DFT results

GGA-PBEsol gives LaCo [P63/mmc, #194] (+0.5% biaxial strain parallel to (0001)) a unit-cell parameter a of 4.686 Å, a c-axis lattice parameter of 4.549 Å, a ρ_calc of 7.595 g/cm³, an avg. NN distance r_NN of 2.605 Å, a shortest Co nearest-neighbour distance of 2.274 Å and a maximum first-shell Co–neighbour separation r_max of 2.274 Å. HSE predicts that Sc6WO12 [R-3, #148] (-2.4% biaxial strain parallel to (0001)) has a unit-cell parameter a of 9.034 Å, a c-axis lattice parameter of 8.903 Å, a ρ_calc of 5.111 g/cm³, an avg. NN distance r_NN of 1.970 Å, a shortest O nearest-neighbour distance of 1.907 Å and a maximum first-shell O–neighbour separation r_max of 2.222 Å. Measurements on unstrained Sc6WO12 (R-3) find a = 9.321, c = 8.82 Å (diffraction). HSE predicts that ordered ZnSn0.5Ge0.5N2 [Pmn21, #31] has a unit-cell parameter a of 6.483 Å, a length of lattice vector b of 5.720 Å, a c-axis lattice parameter of 5.332 Å, a ρ_calc of 6.350 g/cm³, an avg. NN distance r_NN of 1.929 Å and a shortest Zn nearest-neighbour distance of 2.037 Å. r2SCAN+D3(BJ) predicts that C34H30N4S2 [P-1, #2] (at 4 gigapascals) has a unit-cell parameter a of 4.042 Å, a length of lattice vector b of 8.727 Å, a c-axis lattice parameter of 16.36 Å, a ρ_calc of 1.667 g/cm³, an avg. NN distance r_NN of 1.172 Å and a shortest H nearest-neighbour distance of 1.076 Å. r²SCAN predicts that Ge3SeTe2 [P-3m1, #164] has a unit-cell parameter a of 4.144 Å, a c-axis lattice parameter of 10.10 Å, a ρ_calc of 6.103 g/cm³ and an avg. NN distance r_NN of 2.906 Å. r²SCAN predicts that NbMoW5 [Cm] (-1.5% biaxial strain in the (001) plane) has a unit-cell parameter a of 7.691 Å, a length of lattice vector b of 4.438 Å, a c-axis lattice parameter of 7.014 Å, a ρ_calc of 16.51 g/cm³, an avg. NN distance r_NN of 2.721 Å and a shortest Nb nearest-neighbour distance of 2.732 Å. GGA-PBEsol predicts that RbZn4As3 [P4/mmm] (+0.5% biaxial strain in the (001) plane) has a unit-cell parameter a of 4.155 Å, a c-axis lattice parameter of 10.17 Å, a ρ_calc of 5.405 g/cm³, an avg. NN distance r_NN of 2.649 Å, a shortest As nearest-neighbour distance of 2.492 Å and a maximum first-shell As–neighbour separation r_max of 2.627 Å. When unstrained RbZn4As3 (P4/mmm) is measured, a = 4.171, c = 10.355 Å (200 K, diffraction). r²SCAN gives Ga2Al2B3As7 [R3m] (at 10 GPa) a unit-cell parameter a of 3.620 Å, a c-axis lattice parameter of 63.63 Å, a ρ_calc of 5.176 g/cm³, an avg. NN distance r_NN of 2.177 Å, a shortest Al nearest-neighbour distance of 2.302 Å and a maximum first-shell Al–neighbour separation r_max of 2.388 Å. GGA-PBEsol predicts that CuPS3 [P42/mnm, #136] has a unit-cell parameter a of 5.251 Å, a c-axis lattice parameter of 14.80 Å, a ρ_calc of 3.105 g/cm³ and an avg. NN distance r_NN of 2.093 Å. In experiments on it, a = 5.256, c = 15.066 Å (X-ray diffraction). r2SCAN+D3(BJ) predicts that CuSn2O3 [P4mm] has a unit-cell parameter a of 3.803 Å, a c-axis lattice parameter of 13.22 Å, a ρ_calc of 6.060 g/cm³, an avg. NN distance r_NN of 2.078 Å, a shortest Sn nearest-neighbour distance of 2.198 Å and a maximum first-shell Sn–neighbour separation r_max of 2.237 Å. GGA-PBEsol predicts that UMo6S8 [R-3, #148] has a unit-cell parameter a of 8.873 Å, a c-axis lattice parameter of 11.32 Å, a ρ_calc of 6.907 g/cm³, an avg. NN distance r_NN of 2.419 Å, a shortest U nearest-neighbour distance of 2.709 Å and a maximum first-shell U–neighbour separation r_max of 2.876 Å. As measured, it has a = 9.05, c = 11.32 Å (rhombohedral, hexagonal axes). r2SCAN+rVV10 predicts that InB3N2P2 [Pmm2, #25] (+3% biaxial strain parallel to (010)) has a unit-cell parameter a of 3.156 Å, a length of lattice vector b of 6.648 Å, a c-axis lattice parameter of 5.674 Å, a ρ_calc of 3.309 g/cm³, an avg. NN distance r_NN of 1.756 Å and a shortest N nearest-neighbour distance of 1.413 Å. r²SCAN predicts that ordered Hf1.5Zr0.5C [Pm, #6] (uniaxial strain ε = -1% along [010]) has a unit-cell parameter a of 5.644 Å, a length of lattice vector b of 3.258 Å, a c-axis lattice parameter of 5.729 Å, a ρ_calc of 10.96 g/cm³, an avg. NN distance r_NN of 2.258 Å and a shortest Zr nearest-neighbour distance of 2.301 Å. r²SCAN gives trüstedtite (trinickel tetraselenide) a unit-cell parameter a of 9.925 Å, a ρ_calc of 6.686 g/cm³, an avg. NN distance r_NN of 2.323 Å, a shortest Se nearest-neighbour distance of 2.292 Å and a maximum first-shell Se–neighbour separation r_max of 2.401 Å. In experiments on it, a = 9.94 Å (trüstedite) and the density is 6.62 g/cm³ (trüstedite, calculated from X-ray cell). HSE gives ordered Hf0.5Ti0.5NiSi [R3m, #160] (-1% biaxial strain parallel to (0001)) a unit-cell parameter a of 3.936 Å, a c-axis lattice parameter of 19.67 Å, a ρ_calc of 7.549 g/cm³, an avg. NN distance r_NN of 2.384 Å, a shortest Ti nearest-neighbour distance of 2.368 Å and a maximum first-shell Ti–neighbour separation r_max of 2.406 Å. GGA-PBEsol gives Pt2PdNi4 [C2/m] (no spin) a unit-cell parameter a of 10.91 Å, a length of lattice vector b of 2.660 Å, a c-axis lattice parameter of 6.338 Å, a ρ_calc of 14.02 g/cm³ and an avg. NN distance r_NN of 2.499 Å.